Computed values

## SrBa₃Ge₂O₆ [P-3m1, No. 164], +2% biaxial strain parallel to (10-10), zero out-of-plane strain
HSE06 results
calculated min. direct gap: 3.051 eV
hole effective mass (harmonic mean over directions): 0.938 m_0
strain energy: 6.326 meV atom⁻¹
avg. in-plane stress (+ = tension): 2.519 GPa

## CO2-III [Cmce]
HISS results
calculated min. direct gap: 9.776 eV
hole effective mass (harmonic mean over directions): 2.878 m_0

## Sn₂LaKO₆ [I-42m, No. 121]
HSE06@PBE results
calculated min. direct gap: 3.353 eV

## chalcopyrite silver aluminium selenide, under biaxial strain of +0.5% in the (001) plane
r²SCAN results
calculated min. direct gap: 1.771 eV
measured: unstrained AgAlSe2 (I-42d): band gap 2.7 eV (powder, diffuse reflectance)

## BiTaS4 [Pnna]
HSEsol results
calculated min. direct gap: 0.535 eV
median ħω of optical transitions: 2.583 eV

## GaTlF₆ [R-3, No. 148], under biaxial strain of +1.5% in the (0001) plane
QSGW results
calculated min. direct gap: 8.264 eV

## defect chalcopyrite cadmium aluminum selenide, under biaxial strain of -0.8% in the (001) plane
PBEsol results
calculated min. direct gap: 2.041 eV
measured: unstrained CdAl2Se4 (I-4): band gap 3.08 eV (13 K, optical energy gap)

## AlGa₂ScN₄ [Pmm2, No. 25]
r2SCAN+rVV10 results
calculated min. direct gap: 3.161 eV